Simulation summary

crystal & symmetry & case & theory & remark & volume [Å³/atom] & lab value \\
\hline
BaO4Sr3 & Pm-3m & +1% biaxial strain in the (001) plane & rigid-ion Morse (force field) & - & 18.4 & - \\
AlBP2 & Pmn21 & +1.5% uniaxial strain along [100] & GGA-PBEsol & - & 15.7 & - \\
Ba2InO6Ru & Fm-3m & +1% biaxial strain in the (111) plane & r²SCAN & not the ground state & 14.0 & unstrained Ba2InO6Ru (P-3m1): volume 14.34 Å³/atom (diffraction) \\
YMnRuP2 & I-4m2 & - & MACE-MPA-0 (machine-learned potential) & - & 15.1 & - \\
Ga3AlPAs3 & Amm2 & +0.75% biaxial strain in the (001) plane & PBEsol+D3(BJ) & - & 22.0 & - \\
AgAlCu2 & Pmm2 & - & GGA-PBEsol & - & 13.5 & - \\
OScY3 & Pm-3m & - & DFT-LDA & - & 21.3 & - \\
LuPd2Ag & C2/m & - & HSE & - & 17.5 & - \\